Computed values

| crystal | space group | system | functional | result | lab value |
|---|---|---|---|---|---|
| (H3O)GeCl3 | R3 | - | HSE06 hybrid DFT | theoretical Eg (direct) 5.34 eV | - |
| K2ThP2 | P-3m1, No. 164 | temperature: 300 | Boltzmann equation in PET-MAD, on a structure that the potential relaxed and DFT didn't | coherence (tunnelling) conductivity normalised to total κL at room temperature (BTE, MLIP force constants) 2 %; relative weight of the four-phonon channel in the scattering of phonons that carry heat, from MLIP-based Boltzmann transport at room temperature 18 %; thermal-conductivity-weighted median phonon mean free path at room temperature from the BTE with a machine-learning interatomic potential 40.6 nm | - |
| niobium(III) nitride | R-3m, No. 166 | - | r2SCAN meta-GGA | average volume per atom 10.7 A^3/atom | NbN (Fm-3m): volume = 10.57 Å³/atom (diffraction) |
| AsSCl | P21/c, No. 14 | - | HSE06+D3 | theoretical Eg (direct) 3.10 eV; density 3.30 g/cm3 | - |